compound & symmetry & case & theory & remark & result & observed \\
\hline
rock-salt ZrC & Fm-3m & at 20 GPa & LDA & without LO-TO splitting & highest optical phonon frequency at Γ 511 cm⁻¹ & ZrC (Fm-3m) at ambient pressure: zone-centre TO phonon = 13 THz, or 434 cm⁻¹ (zone-centre optical mode, TO and LO not distinguished) \\
GeZrO3 & No. 38 & cell parameters taken from GeSnO3 & HSE06@PBE & - & computed minimum vertical band gap 4.138 eV & - \\
CdZnSe2 & No. 156 & - & HSE06@PBE & - & computed energy band gap 1.64 eV & CdZnSe2 (alloy, F-43m): band gap = 2.1 eV (experimental value quoted from Adachi's 2009 compilation) \\
MgCdHF3 & No. 63 & - & GLLB-SC & doubtful & effective mass of electrons 1.24 m₀ & - \\
HfSSe & P3m1 & +3% biaxial strain in the (0001) plane & PBE+D3(BJ) & - & reciprocal of the direction-averaged inverse hole effective mass 0.285 m₀; energy relative to the unstrained structure 18.53 meV/atom; mean in-plane stress σ_∥ (positive = tensile) 4.187 GPa & - \\
ZrTiO4 (zirconium titanate) & No. 115 & 10 GPa & LDA & doubtful & reciprocal of the direction-averaged inverse hole effective mass 1.288 m₀ & - \\
InAlSe3 & No. 12 & uniaxial strain ε = +1.5% along [100] & SevenNet-0 (machine-learned potential) & - & energy relative to the unstrained structure 0.432 meV/atom; uniaxial tensile stress (negative in compression) 0.356 GPa & - \\
Y2AlN3 & No. 164 & - & PET-OMat-S (machine-learned potential) & - & atomic volume 12.6 Å^3/atom & - \\
Sr2HfRuO6 & No. 127 & - & LDA & - & ΔE_f -3.01 eV atom⁻¹ & - \\
Ta2O5 (tantalum pentoxide) & No. 25 & - & r2SCAN & - & atomic volume 12.5 Å^3/atom & Ta2O5 (Pmmm): volume = 12.73 Å³/atom (diffraction) \\
HfZr3O8 & No. 111 & - & TASK & doubtful & reciprocal of the direction-averaged inverse hole effective mass 1.846 m₀ & - \\
GeSi2 & No. 8 & uniaxial strain ε = -1% along [010] & PBEsol & - & atomic volume 20.7 Å^3/atom & - \\